First-principles data

Calculations on Sr2MnI6 (P-31m, no. 162) with HSE06 hybrid DFT yield a magnetization M of 0.56 Bohr magnetons per atom.

Calculations on MgAg2TiSe4 (I-4) with DFT-LDA yield a hole conductivity effective mass (directional harmonic mean) of 0.873 m₀.

Calculations on Ba4SbAs3O14 (C2/m) with DFT (PBEsol) yield a hole conductivity effective mass (directional harmonic mean) of 1.410 m₀, a Voigt–Reuss–Hill shear modulus of 76.47 GPa, a modulus of elasticity (Hill average) of 193.3 GPa, a Γ-point frequency of the computational cell's topmost phonon branch of 736.4 cm-1, a νH of 0.264 and a polycrystalline longitudinal sound velocity of 6.158 km s⁻¹.

Calculations on HfRuFeAl (F-43m, no. 216) with DFT (PBEsol) (remark: without LO-TO splitting) yield a highest Γ-point phonon frequency of 305 cm-1.

With DFT (PBEsol), we obtain for Ga2AlP3 (I-4m2, no. 119) (-0.75% biaxial strain in the (001) plane) an elastic strain energy of 1.056 meV atom⁻¹ and a ⟨σ∥⟩ (tension positive) of -1.046 GPa.

With vdW-DF3-opt1, we obtain for MgCdPt2O6 (R3, no. 146) a hole conductivity effective mass (directional harmonic mean) of 2.006 m₀.

Calculations on MgYScPd2 (I-4m2, no. 119) with DFT (PBEsol) yield a volume per atom of 20.5 A^3/atom.

With PET-MAD-S 1.6 (machine-learned potential), we obtain for InGa3As2Bi2 (Amm2) a Voigt–Reuss–Hill shear modulus of 27.26 GPa, a modulus of elasticity (Hill average) of 68.82 GPa, a νH of 0.262, a polycrystalline longitudinal sound velocity of 3.625 km s⁻¹, a transverse wave speed cT in a polycrystalline solid of 2.058 km s⁻¹ and a θD from the mean sound velocity of 222.3 K.

With rVV10, we obtain for KSnClI2 (P2_1/m, no. 11) a volume per atom of 35.7 A^3/atom.

With HISS, we obtain for titanium tritelluride (P2_1/m, no. 11) a theoretical energy band gap of 0.00 eV.

Calculations on Ba2Fe2Rh2BiAs3 (C2, no. 5) with PBEsol+DMFT yield a theoretical energy band gap of 0.00 eV.

With DFT (PBEsol), we obtain for Ca2AgO6I (R3, no. 146) (+3% uniaxial strain along [1-100]) (remark: without LO-TO splitting) a highest Γ-point phonon frequency of 656 cm-1.

Calculations on Ge4C (R3m, no. 160) with r2SCAN meta-GGA yield a frequency of the lowest Γ-point optical mode (negative values denote imaginary frequencies) of 54.18 cm-1.

With HISS, we obtain for Au2AgZn (P4/mmm, no. 123) a frequency of the lowest Γ-point optical mode (negative values denote imaginary frequencies) of 67.12 cm-1.

With r2SCAN+D3(BJ)-ATM, we obtain for Sr2Se3S3 (P1, no. 1) a theoretical energy band gap of 1.12 eV.

With rSCAN, we obtain for ZnGaAlS4 (I-4, no. 82) a theoretical Eg^dir of 3.480 eV.

Calculations on HfTiPd (P4/nmm, no. 129) (on the lattice of HfTiCu) with vdW-DF3-opt2 yield a density of states N(E) averaged over approximately EF ± 0.2 eV of 0.833 states/eV per atom.

Calculations on YAgOSe (R-3m, no. 166) with DFT (PBEsol) (remark: doubtful) yield a low-frequency dielectric constant of 15.4.

Calculations on InGeSb2 (R-3m, no. 166) with r2SCAN meta-GGA yield a density of states N(E) averaged over approximately EF ± 0.2 eV of 0.497 states/eV per atom and an average vF of 9.856 10⁵ m/s.

With HSE06 hybrid DFT, we obtain for tetragonal calcium wolframate a theoretical Eg^dir of 5.704 eV.

With r2SCAN meta-GGA, we obtain for LaCoNiB2 (I-4m2, no. 119) an electron-phonon resistivity at 300 K of 16.5 micro-ohm cm.

With DFT (PBEsol), we obtain for CaZnTeO5 (C2/c, no. 15) a low-frequency dielectric constant of 12.5.

Calculations on NaAgAl2S4 (I-4) (+2% biaxial strain in the (001) plane) with HISS yield a theoretical Eg^dir of 4.382 eV, an elastic strain energy of 2.516 meV atom⁻¹ and a ⟨σ∥⟩ (tension positive) of 0.919 GPa.

With DFT-LDA, we obtain for Zr4In (I4/m, no. 87) a volume per atom of 21.3 A^3/atom.

Calculations on BeMg2Zn2Te5 (R3m, no. 160) with HSE06 hybrid DFT yield a volume per atom of 29.4 A^3/atom.

With PET-OMat-S (machine-learned potential), we obtain for IrPdCuGa (F-43m) (at 5 GPa) a volume per atom of 13.5 A^3/atom.

With DFT-LDA, we obtain for Ag2MnPbTe4 (I-42m, no. 121) a magnetization M of 0.48 Bohr magnetons per atom.

Calculations on Ti3SnH (Pm-3m, no. 221) with DFT (PBEsol) yield a density of states N(E) averaged over approximately EF ± 0.2 eV of 1.196 states/eV per atom, a polarization-averaged intraband plasma energy of 2.923 eV and a directionally averaged resistivity–mean free path product of 11.59 10⁻¹⁶ Ω m².

With DFT (PBEsol), we obtain for NaBeSb (P6_3/mmc, no. 194) a mean electronic dielectric constant ε∞ of 10.29 and a long-wavelength index of refraction (isotropic average) of 3.207.

With MS-PBEl, we obtain for In3Al2P5 (I-4m2, no. 119) a theoretical Eg^dir of 1.613 eV. Measurements on In3Al2P5 (alloy, P63mc) find a band gap of 2.23 eV (nanostructure, 300 K, photoluminescence).

Calculations on Cd3PBrI2 (Pm) with DFT (PBEsol) yield a formation energy of -0.56 eV per atom.

With TM, we obtain for Co4ZrTaSi4 (Cmmm, no. 65) a volume per atom of 12.8 A^3/atom.